DFT results

| formula | space group | system | measured | functional | remark | result |
|---|---|---|---|---|---|---|
| trigonal Bi2O3 | P-3m1 | - | Bi2O3 (β, tetragonal, P-421c): band gap 2.58 eV | r²SCAN+D3(BJ) | - | calculated direct gap Eg,dir 1.919 eV |
| KSr2AsBr2 | P-6m2 | - | - | PBEsol | doubtful | one-third of the trace of the high-frequency dielectric tensor 5.626; long-wavelength index of refraction (isotropic average) 2.372 |
| YCuCoP2 | I-4m2 | -4.5% uniaxial strain along [001] | - | LDA | - | volume 13.4 A^3/atom |
| PtWSe4 | P2/m | - | - | vdW-DF2 | - | volume 25.3 A^3/atom |
| tetragonal Ca2ZnH6 | I4/mmm | - | - | r²SCAN | - | calculated density 2.786 g cm⁻³; average nearest-neighbor distance 1.973 Å; lattice parameter a 3.718 Å; unit-cell parameter c 13.07 Å; average nearest-neighbor distance at the 6-coordinate Zn site 1.795 Å |
| tetragonal Ba2SrZr3O9 | P4/mmm | cell parameters taken from Ba2SrTi3O9 | - | HSE06 | - | calculated direct gap Eg,dir 5.124 eV |
| rhombohedral Sr2N | R-3m | - | - | WC | - | volume 27.9 A^3/atom |
| cubic Ta | Im-3m | - | volume 18.01 Å³/atom (diffraction) | LDA | - | volume 17.3 A^3/atom |
| cubic Ni2AlGe | Fm-3m | cell parameters taken from Ni2MnGe | - | MS2 | - | magnetization M 0.00 μB per atom |
| Nb3VC2 | P3m1 | - | - | r²SCAN | - | volume 13.3 A^3/atom |
| weberite-type Y3TaO7 | C222_1 | +3% (001) biaxial strain | - | revTPSS | - | average electron effective mass 1.18 m_e |
| HfVCSi | R3m | - | - | LAK | - | magnetization M 0.21 μB per atom |